{"formula": "LiO", "sg": "P4₂/mmc, tetragonal", "experiment": "LiO (P63/mmc): optical gap = 3.0 eV (powder, 295 K, UV/Vis diffuse reflectance)", "xc": "HSE06+D3(BJ)", "calculated energy band gap [eV]": 0.00}